Calculated properties

orthorhombic TaMo3S8 (Imm2), -1% uniaxial strain along [010]
functional: PBE+D3(BJ)
atomic volume: 17 Å3/atom

tetragonal GaSb2P3 (I-4m2)
functional: GGA-PBEsol
atomic volume: 25 Å3/atom

trigonal ZnCd5Te6 (P31m)
functional: GGA-PBEsol
atomic volume: 33 Å3/atom

orthorhombic ordered Sn0.125Si0.875 (Pmm2)
functional: GGA-PBEsol
atomic volume: 22 Å3/atom

BN (P-6m2), -1% biaxial strain in the (0001) plane
functional: rev-vdW-DF2
atomic volume: 9 Å3/atom
experiment: unstrained BN (F-43m): volume = 5.91 Å³/atom (diffraction)

InLiO (P4/mmm)
functional: SevenNet-0 (machine-learned potential)
atomic volume: 14 Å3/atom

orthorhombic Al2B2N3As (Amm2)
functional: MACE-MPA-0 (machine-learned potential)
atomic volume: 13 Å3/atom

monoclinic RuCo2NiSi8 (P2/m), +0.5% biaxial strain in the (001) plane
functional: PET-OMat-S (machine-learned potential)
atomic volume: 14 Å3/atom